* NaBiF6 (R-3): DFT-LDA (remark: doubtful: it relaxed to a cell whose proportions differ from the given one's by over 8%) formation enthalpy -2.40 eV per atom
* SrAl6HfO12 (C2), -0.75% biaxial strain in the (001) plane: DFT (PBE) hole effective mass (harmonic mean over directions) 3.040 m0, E_strained − E_unstrained 0.660 meV per atom, average of the two in-plane principal stresses (tension taken as positive) -0.793 GPa
* Al3As2Sb (I-4m2): GW (G0W0 from PBE) calculated energy gap 1.78 eV
* Ba2PtAuAs2 (P-6m2): DFT (PBE) average volume per atom 27.3 A^3/atom
* InBSb2 (R3m): DFT (PBE) lowest optical phonon frequency at Γ (imaginary shown as negative) 38.76 cm^-1
* monoclinic GaAlO3, +1.5% uniaxial strain along [010]: DFT (PBE) unit cell dimension a 12.18 angstrom, unit-cell parameter b 3.072 angstrom, c 5.767 angstrom, mass density 4.581 g/cm^3, ⟨dNN⟩ 1.824 angstrom, minimum distance from Ga to its nearest neighbors 1.965 angstrom
* Ga2BAs3 (P3m1), +2% biaxial strain in the (0001) plane: DFT (PBEsol) average volume per atom 20.2 A^3/atom
* ordered Ge0.5Sn0.5SSe, nanosheet: DFT (PBEsol) (remark: without LO-TO splitting) ω_max(Γ) 347 cm^-1
* Lu4Ti3O12 (R-3): DFT (PBEsol) average volume per atom 11.0 A^3/atom
* HfNb3N4 (C2/m): DFT (PBE) formation enthalpy -1.28 eV per atom
* α-Ti (P63/mmc): rev-vdW-DF2 density of electronic states g(E) within roughly 0.2 eV on either side of the Fermi level 1.085 states/eV per atom, Fermi velocity averaged over the Fermi surface 2.736 10⁵ m/s, G_VRH 42.05 GPa, isotropic Young's modulus in the Voigt–Reuss–Hill (VRH) scheme 112.8 GPa, stiffness matrix element C11 174.8 GPa, stiffness matrix element C12 93.93 GPa [experimental value: shear modulus 44.8 GPa (99.0% Ti), Young's modulus 106 GPa (99.8-99.9% pure), C11 160 GPa (single crystal), C12 92 GPa (hcp alpha, single crystal, ultrasonic)]
* Mg3Zn4O7 (R3m), R3m order with 43% unlike pairs: MACE-MPA-0 (machine-learned potential) ΔE relative to the R3m ordered structure (29% unlike pairs) -2.873 meV per atom
* InScGaAlO6 (R3), -0.75% uniaxial strain along [0001]: DFT (PBEsol) average electron effective mass 0.34 m0
* Zn2HfGeO6 (R3), at 4 GPa: GLLB-SC average electron effective mass 0.35 m0
* 3R-WS2, +1% biaxial strain in the (10-10) plane: GFN1-xTB (tight binding) lowest optical phonon frequency at Γ (imaginary shown as negative) 306.2 cm^-1
* WTaGeSi3 (P4mm), +2.25% shear strain between [100] and [001]: DFT (PBEsol) electronic density of states at the Fermi level N(EF) 0.224 states/eV per atom, E_strained − E_unstrained 4.507 meV per atom, shear component of the stress tensor 4.481 GPa
* AgCuO (Cmme), +2% uniaxial strain along [001]: DFT (PBEsol) (remark: doubtful) unit-cell parameter b 7.478 angstrom, c 3.996 angstrom
* L10 NiFe (P4/mmm), -4.5% biaxial strain in the (001) plane: DFT (PBEsol) ε⊥ (normal to the (001) plane) 4.365 %
* gray selenium (Se): revPBE (remark: doubtful: it includes the strain energy of another functional's geometry) energy relative to the C2/m phase -149.0 meV per atom
* bcc V, at 5 GPa: DFT (PBEsol) density of electronic states g(E) within roughly 0.2 eV on either side of the Fermi level 1.668 states/eV per atom, Fermi velocity averaged over the Fermi surface 4.204 10⁵ m/s, temperature of fusion (T_fus) 2327 K [experimental value: V (Im-3m) at ambient pressure: melting point 2163 K (uncertain)]
* LaAgO2 (P-6m2): LDA (VWN) calculated energy gap 0.00 eV
* ordered Ba0.5Sr0.5Zr0.5Ti0.5O3 (F-43m), +2% biaxial strain in the (001) plane: MACE-MPA-0 (machine-learned potential) E_strained − E_unstrained 10.25 meV per atom, average of the two in-plane principal stresses (tension taken as positive) 5.700 GPa
* kesterite-type Cu2ZnSnS4, +2% biaxial strain in the (001) plane: CHGNet 0.3.0 (machine-learned potential) average volume per atom 20.5 A^3/atom [experimental value: unstrained Cu2ZnSnS4 (I-4): volume 20.02 Å³/atom (293 K, diffraction)]
* Li2FeO3 (Cmc21): vdW-DF2 largest local spin magnetic moment μ_spin 2.811 Bohr magnetons
* ordered Sc0.6Al0.4N (I4/mmm): DFT (PBE) average volume per atom 10.4 A^3/atom
* ordered Mg0.5Zn0.5GeO3 (R3): rigid-ion Morse (force field) average volume per atom 9.8 A^3/atom
* K4Co8Sn (C2/m): DFT (PBE) magnetization M 1.06 μB per atom
* Hg3Sb (Fm-3m): r2SCAN meta-GGA density of electronic states g(E) within roughly 0.2 eV on either side of the Fermi level 0.460 states/eV per atom, Fermi velocity averaged over the Fermi surface 7.763 10⁵ m/s
* CoSi2 (I4/mmm): PET-OMat-S (machine-learned potential) formation enthalpy -0.11 eV per atom [experimental value: CoSi2 (Fm-3m): formation enthalpy -24.6 kcal/mol, or -0.356 eV/atom (298 K)]
* In3GaP4 (P-43m), -3% uniaxial strain along [111], other dimensions held: PET-MAD-S 1.6 (machine-learned potential) E_strained − E_unstrained 9.253 meV per atom, σ_uniaxial (tensile > 0) -4.117 GPa
* ZrSi3C4 (Pm), at 3 GPa: PET-MAD-S 1.6 (machine-learned potential) average volume per atom 12.6 A^3/atom
* PbSi2CGe2 (Imm2), on the lattice of SnSi2CGe2: DFT (PBEsol) calculated energy gap 0.00 eV